MS1 predicts that ordered In0.6Ga0.4P (No. 123) has a reflectance (589 nm) of 57.14 %, a refractive index at 589 nm of 3.821, an imaginary part of the refractive index at 589 nm of 3.524, a refractive index at 193 nm of 0.754 and an imaginary part of the refractive index at 193 nm of 2.364. r2SCAN gives Ag1 Ni1 (No. 51) a reflectance (589 nm) of 57.82 %, a refractive index at 589 nm of 2.184, an imaginary part of the refractive index at 589 nm of 3.251, a refractive index at 193 nm of 1.037 and an imaginary part of the refractive index at 193 nm of 1.344. G0W0+BSE gives Cl2 I2 K2 Mg1 (No. 139) (external pressure of 0.5 GPa) a reflectance (589 nm) of 8.966 % and a refractive index at 589 nm of 1.855. G0W0+BSE gives tetragonal bismuth oxide bromide (-4.5% (001) biaxial strain) a reflectance (589 nm) of 19.93 % and a refractive index at 589 nm of 2.613. Measurements on BiOBr (layered BiOBr, P4/nmm) find a refractive index of 2.2 (nanostructure, at 1550 nm, in the basal plane, spectral ellipsometry). revTPSS predicts that BaYPdNiO5 (P4mm) has a reflectance (589 nm) of 40.10 %, a refractive index at 589 nm of 1.923, an imaginary part of the refractive index at 589 nm of 2.073, a refractive index at 193 nm of 1.960 and an imaginary part of the refractive index at 193 nm of 0.974. PBEsol gives Po1 S2 Sn6 Te3 (No. 12) (uniaxial strain ε = +2.25% along [010]) a reflectance (589 nm) of 72.29 %, an imaginary part of the refractive index at 589 nm of 5.538, a refractive index at 193 nm of 1.266 and an imaginary part of the refractive index at 193 nm of 1.937. r2SCAN predicts that Ca1 Ga1 N1 O1 (No. 29) (remark: doubtful) has a reflectance (589 nm) of 13.45 % and an imaginary part of the refractive index at 589 nm of 0.000. PBEsol predicts that Cu1 Ni1 Rh8 (No. 123) (external pressure of 16 GPa) has a reflectance (589 nm) of 81.71 %, a refractive index at 589 nm of 2.092, a refractive index at 193 nm of 0.851 and an imaginary part of the refractive index at 193 nm of 2.079.